First-principles data

Within DFT (r2SCAN), Th2FeN4 [I4/mmm] is found to have a formation energy of -1.14 eV per atom.
Within r2SCAN+rVV10, Hg3AsS4Cl [P63mc] is found to have a density of 6.43 g/cc, a formation energy ΔEcp relative to the most competing phases of 7 meV/atom and a cohesive energy Ec of 2.44 eV per atom.
As measured, GaSrBO4 (Pccn) has a volume of 14.18 Å³/atom (diffraction). Within DFT (r2SCAN), GaSrBO4 [Cc] is found to have a volume per atom of 12.0 Å3/atom.
Experiment gives IrBa2O4 (I4/mmm) a band gap of 0.11 eV (film, 295 K, optical absorption edge). IrBa2O4 [I4/mmm] was studied in HSE06+D3, where its calculated VBM–CBM gap equals 0.00 eV.
Within DFT (PBE), HfNb2Sn [P42/mmc] is found to have a magnetization M of 0.00 Bohr magnetons per atom.
Within DFT (r2SCAN), MoGaB [Pmma] is found to have a formation energy of -0.21 eV per atom.
Within DFT (r2SCAN), CuNa2F4 [P21/c] is found to have a formation energy of -2.51 eV per atom.
Within r2SCAN+rVV10, InTlGeTe4 [I-4] is found to have a density of 6.09 g/cc and a cohesive energy Ec of 2.97 eV per atom.
Experimentally, CuOHCl (hexagonal) has a density of 3.78 g/cm³. CuOHCl [P21/c] was studied in DFT (r2SCAN), where its density equals 3.75 g/cc, its formation energy ΔEcp relative to the most competing phases equals -4 meV/atom and its cohesive energy Ec equals 3.47 eV per atom.
antiperovskite TlSm3C was studied in the free ion's multiplets, where its effective paramagnetic moment μ_eff of the isolated f-electron ion at 300 K equals 1.6 μB.
BaSiF6 (barium silicofluoride) [R-3m] was studied in hybrid DFT (HSE06), where its magnetization M equals 0.00 Bohr magnetons per atom.
Within DFT (r2SCAN), PtPd2GdB [P4mm] is found to have a modulus of elasticity in shear of 50 GPa and a modulus of elasticity of 136 GPa.
Within r2SCAN+U, AlFeBeO4 [Imma] is found to have a modulus of elasticity in shear of 133 GPa and a modulus of elasticity of 328 GPa.
PdHg2I6 [P-1] was studied in optB86b-vdW, where its magnetization M equals 0.00 Bohr magnetons per atom.
K2Mn(SeO3)2 [R-3m] was studied in r2SCAN+U, where its highest magnetic moment on any atom equals 4.31 μB, its magnetic polarization J equals 0.00 T and its magnetic energy difference ΔE = E_other − EFM (lowest-energy other order) equals -5 meV per magnetic atom.
EuSO4 (europous sulfate) [I-42m] was studied in r2SCAN+rVV10, where its highest magnetic moment on any atom equals 6.79 μB, its magnetic polarization J equals 0.98 T and its magnetic energy difference ΔE = E_other − EFM (lowest-energy other order) equals 1 meV per magnetic atom.